At the MACE-MPA-0 (machine-learned potential) level, Al$_{2}$AsP (P$\bar{4}$m2, no. 115) (4 + 4 superlattice) shows an atomic volume of 22.0 Å3/atom. At the DFT (PBEsol) level, Mn$_{2}$AsP (Pmc2$_{1}$, no. 26) (3 + 3 superlattice) shows an atomic volume of 12.4 Å3/atom. According to DFT (PBE), ScLuO$_{3}$ (scandium lutetium oxide) (P3m1, no. 156) has an atomic volume of 12.0 Å3/atom. At the EAM (force field) level, Fe2CoPt (Pmmm) shows an atomic volume of 11.9 Å3/atom. According to MACE-MPA-0+D3(BJ) (machine-learned potential), In$_{2}$Ga$_{2}$Sb$_{3}$As (Pm, no. 6) (2 + 2 superlattice) has an atomic volume of 30.2 Å3/atom. At the PBE+D3(BJ) level, Sb$_{2}$STeI$_{2}$ (Pmn2$_{1}$, no. 31) shows an atomic volume of 31.6 Å3/atom. At the SevenNet-l3i5 (machine-learned potential) level, MgZnSn$_{2}$Se$_{4}$ (magnesium zinc tin selenide) (Pm, no. 6) (1 + 1 superlattice) shows an atomic volume of 28.7 Å3/atom. At the DFT (PBE) level, H2CaCdO2Cl2 (P3m1) (2 + 2 superlattice) shows an atomic volume of 16.3 Å3/atom. According to PET-OMat-S (machine-learned potential), Heusler Cu$_{2}$MnIn has an atomic volume of 14.8 Å3/atom. Experimentally, Cu2MnIn (Fm-3m) has a volume of 15.02 Å³/atom (diffraction). At the PBE+D3(BJ) level, HfSn3Se8 (Cm) shows an atomic volume of 25.4 Å3/atom. At the DFT (PBEsol) level, ferroelectric orthorhombic hafnium oxide shows an atomic volume of 10.9 Å3/atom. Experimentally, HfO2 (P21/c) has a volume of 11.53 Å³/atom (diffraction). According to DFT (r2SCAN), Cd₄TeSSe₂ (P3m1, No. 156) (superlattice with a 3 + 3 repeat) has an atomic volume of 29.5 Å3/atom.